Simulation summary

Calculations on SbPbF7 (P-1) (under 4 GPa pressure) with r²SCAN+rVV10 (remark: doubtful) yield a reciprocal of the direction-averaged inverse hole effective mass of 2.771 mₑ.

Calculations on CTe2 (R-3c) (under 1 GPa pressure) with BEEF-vdW yield an atomic volume of 34.7 Å³/atom.

Calculations on Cr2CaS4 (P2/m) (two-up, one-down spin sequence) with GW (G0W0@r²SCAN) yield a theoretical energy gap of 2.07 eV.

Calculations on PtNiMg4S8 (C2/m) (+1.6% [100] uniaxial strain) with DFT-r2SCAN yield a theoretical energy gap of 0.00 eV.

With DFT-PBEsol, we obtain for D03 Mn3Ga (Fm-3m) (remark: not the ground state) a K_0 of 227 GPa.

With DFT-PBEsol, we obtain for orthorhombic NiTiSi (+1% [100] uniaxial strain) an atomic volume of 12.9 Å³/atom. When unstrained NiTiSi (Pnma) is measured, the volume is 13.19 Å³/atom (diffraction).

With MACE-MPA-0 (machine-learned potential), we obtain for Co2ZrP2 (I4/mmm) a C44 of 77.17 GPa, a Hill-averaged Poisson ratio of 0.326, a polycrystalline longitudinal elastic wave velocity v_l of 6.558 km/s, a polycrystalline transverse sound velocity of 3.334 km/s and a θ_D^el of 477.2 K.

Calculations on NbTaN (P4/nmm) with DFT-r2SCAN yield an average DOS within approximately ±0.2 eV of the Fermi level of 0.527 states/eV per atom, a Hill-averaged shear modulus G_H of 114.6 GPa, a VRH-averaged elastic modulus E of 301.0 GPa, a C11 of 455.4 GPa, a C12 of 175.4 GPa and a C13 of 189.4 GPa.

Calculations on W2TaB4 (Immm) (shear strain of +2.25% between the [100] and [010] directions) with DFT (LDA) yield a theoretical energy gap of 0.00 eV.

With B3LYP, we obtain for As2Se3 (C2/m) (at 3 GPa) a theoretical minimum direct energy gap of 1.408 eV. Measurements on As2Se3 (phase not stated) at ambient pressure find a smallest direct gap of 2.0 eV (single crystal, 300 K, optical absorption).

With DFT-PBEsol, we obtain for AuNiAg2 (P4/mmm) (under 3 GPa pressure) an atomic volume of 14.8 Å³/atom.

Calculations on Al2CuRu (P4/mmm) with BEEF-vdW yield an average DOS within approximately ±0.2 eV of the Fermi level of 0.306 states/eV per atom and an average electron speed at the Fermi level of 6.531 10⁵ m/s.